Calculated properties

Formula; Symmetry; System; Method; Remark; Result; experiment
Mn2RuGa; P4/mmm; -; r2SCAN; -; magnetic moment per atom 0.00 μB/atom; Mn2RuGa (C1b, F-43m): saturation moment per atom = 0.1 μB (cubic film)
MnSnSe4; P2/m; spiral order, spins rotating in 90° steps; LDA; doubtful; energy relative to the ferromagnetically initialized state 4.174 meV per Mn atom; -
Ni2AgCu2Al5; C2/m; -; r2SCAN; -; N(E) within ~0.2 eV of EF 0.267 states/eV per atom; -
Mo; Pm-3n; -; EAM (force field); -; average volume per atom 16.4 Å^3/atom; Mo (Im-3m): volume = 15.58 Å³/atom (diffraction)
Ti2IrPtNi2Ga2; P-4m2; using the Ti2IrPtNi2Al2 cell parameters; SOGGA; -; N(E) within ~0.2 eV of EF 0.824 states/eV per atom; -
BaB6; Pm-3m; -; MS0; -; E_form -0.46 eV/atom; formation enthalpy = -79.6 kcal/mol (298 K)
C2H4N2S2; P21/c; -; rVV10; -; calculated lowest direct band-gap energy E_dir 2.046 eV; -
Co3NiGa2; P-3m1; -; BEEF-vdW; -; calculated E_gap 0.00 eV; -